1. ZrTiSi4 (010) in Amm2, 3.6 Å slab: DFT (PBE) E_vac − EF 4.34 eV
2. CrFeAs2 (010) in Pmc21, 6.0 Å slab: DFT (PBEsol) E_vac − EF 3.90 eV
3. WTiO4 (010) in Cmmm, 10.3 Å slab: optB88-vdW E_vac − EF 4.85 eV
4. Zr2Zn, (100) film, about 8 Å thick: DFT (r2SCAN) E_vac − EF 3.42 eV
5. CoCu in P-6m2, (11-20) surface, 7.5 Å film: vdW-DF-cx E_vac − EF 4.32 eV
6. TaNbN2 in Imm2, (100) surface, 5.9 Å film: DFT (PBEsol) E_vac − EF 4.26 eV
7. Ti2GaAl (110) in Pmmm, 6.9 Å slab: DFT (PBE) E_vac − EF 4.29 eV
8. TaGe2 in P6222, (0001) surface, 11.2 Å film: DFT (PBEsol) E_vac − EF 4.39 eV
9. elemental potassium (111) in Im-3m, 21.2 Å slab: DFT (PBEsol) E_vac − EF 2.21 eV [measured: K (bcc, Im-3m): work function 2.24 eV]
10. WMo2C3 in Cm, (010) surface, 8.7 Å film: DFT (r2SCAN) E_vac − EF 4.40 eV
11. InP, (001) film, about 14 Å thick, with Ga for the outermost In: DFT (LDA) E_vac − EF 5.22 eV
12. hcp palladium (0001) in P63/mmc, 9.3 Å slab: DFT (PBEsol) E_vac − EF 5.39 eV [measured: Pd (fcc, Fm-3m): work function 5.12 eV]
13. Sn5Sb in Cm, (010) surface, 9.1 Å film: rev-vdW-DF2 E_vac − EF 4.26 eV
14. aluminium (110) in Fm-3m, 9.9 Å slab: DFT (r2SCAN) E_vac − EF 4.01 eV [measured: work function 4.3 eV (fcc, (110) face, ultraviolet photoemission)]
15. TaW (100) in Cmmm, 11.2 Å slab: DFT (PBEsol) E_vac − EF 4.11 eV
16. InAuNiSn in P3m1, (11-20) surface, 4.2 Å film: DFT (PBE) E_vac − EF 4.25 eV
17. PtPdGeSi (010) in P21/m, 7.2 Å slab: DFT (LDA) E_vac − EF 4.84 eV
18. alpha-hafnium metal (10-10), 10.9 Å slab: revPBE E_vac − EF 3.79 eV [measured: Hf (hcp, P63/mmc): work function 3.6 eV (polycrystal)]
19. V2W3 in C2/m, (110) surface, 12.3 Å film: DFT (PBEsol) E_vac − EF 4.51 eV
20. niccolite (nickel monoarsenide), (11-20) surface plane, 9.1 Å slab: DFT (PBE) E_vac − EF 4.85 eV
21. NiPS3, neutral P vacancy in a sheet, 30-atom cell: DFT (r2SCAN) (remark: doubtful) E_vac − EF 5.54 eV
22. TiRhCl6 in C2, sheet, 1 layer: DFT (LDA) (remark: doubtful: the cell's symmetry or starting geometry may have kept it from a lower structure) E_vac − EF 5.33 eV
23. Ni2GeSi, thin film exposing the (100) face, approximately 9 Å thick, with Pt on the outermost Ge sites: DFT (PBE) E_vac − EF 4.91 eV
24. TaGeC2 (10-10) in P63mc, 11.3 Å slab: r2SCAN+rVV10 E_vac − EF 4.77 eV
25. Sn3GeTe4Se4, ultrathin sheet: DFT (PBE) (remark: doubtful) E_vac − EF 4.93 eV
26. delta′-niobium(III) nitride (10-10), 5.1 Å slab: DFT (PBEsol) E_vac − EF 3.60 eV [measured: NbN (phase not stated): work function 3.92 eV]
27. carbon, substitutional B atom in a sheet, 1 out of 32: DFT (PBEsol) E_vac − EF 5.22 eV
28. epsilon-dititanium nitride (100), 5.0 Å slab: DFT (PBEsol) E_vac − EF 2.57 eV
29. 1T-VTe2 in P-3m1, sheet, 1 layer: rev-vdW-DF2 E_vac − EF 4.79 eV [measured: VTe2 (P-3m1): work function 4.7 eV (film, 1 layer, (001) face, 300 K, synchrotron photoemission)]
30. CoCuAl (110) in F-43m, 7.7 Å slab: DFT (PBEsol) E_vac − EF 4.45 eV
31. WMoGe2, thin film exposing the (10-10) face, approximately 8 Å thick, with Si on the outermost Ge sites: DFT (LDA) E_vac − EF 4.75 eV
32. BaAgNiP2 (100) in I-4m2, 8.2 Å slab: DFT (PBEsol) E_vac − EF 3.89 eV